Calculated properties

zinc-blende CdTe (F-43m), (110) surface, 13.6 Å film by PBE => E_vac − E_VBM 5.3 eV [observed: ionisation energy 5.8 eV ((110) face)]
TaNbO5 (Pm), neutral O vacancy (next to 2 Nb), 28-atom cell by LDA => average outward breathing displacement of the defect's nearest neighbours 0.087 Å, largest displacement magnitude among host-lattice atoms 0.274 Å
ThCr2Si2-type BaRh2As2 (I4/mmm), (101) surface, 7.7 Å film by r2SCAN => density of states within about 0.2 eV of the Fermi energy 0.245 states/eV per atom
CuGaTe2 (copper gallium telluride) (R-3m) by PBE => cell volume per atom 23 Å³/atom
Br4Cl4HfZr (P2) by optB88-vdW => enthalpy of mixing ΔH_mix from the P2 end members HfZrCl8 and HfZrBr8 0.238 meV/atom
rock salt calcium selenide, (110) surface, film thickness 6.2 Å by MS2 => calculated energy gap 1.5 eV [observed: bulk CaSe (NaCl type, Fm-3m): band gap 3.85 eV (single crystal, 2 K, indirect, X conduction band to Γ valence band)]
fluorite-type cobalt disilicide, (110) surface, film thickness 7.5 Å by PW91 => E_vac − EF 5.0 eV [observed: CoSi2 (Fm-3m): work function 4.4 eV]
zinc blende GeSi by optB86b-vdW => cell volume per atom 22 Å³/atom
CN2Ti2Zr (I4/mmm), vanadium-for-titanium substitution, substituted fraction x = 1/10 by r2SCAN => density of states within about 0.4 eV of the Fermi energy 0.364 states/eV per atom
CoCu (R-3m), (11-20) surface, 7.4 Å film by AM05 => net magnetization 0.8 Bohr magnetons per atom
AlAsGaSb (R3m), neutral gallium-site vacancy (VGa), 28-atom supercell by PW91 => calculated energy gap between occupied and unoccupied states 0.000 eV
tetragonal strontium carbide by HSE06@PBE => calculated minimum direct band gap 3.756 eV
Al2InNP2 (P3m1), (11-20) surface, film thickness 3.7 Å by PBE => E_vac − E_VBM 5.7 eV
GaInSe2, mercury-for-indium substitution (HgIn) in a sheet, substituted fraction x = 1/8 by MACE-MPA-0 (machine-learned potential) => ΔE_sub 0.6 eV
W2Mo2SSe7 (Cm), P substituting for Se (site 7 of 7), 1 in 14 by LDA (remark: doubtful: it includes the strain energy of another functional's geometry) => ΔE_sub 1.1 eV
Be3SSe2TeZn (Cm) by r²SCAN+rVV10 => bulk modulus 75 GPa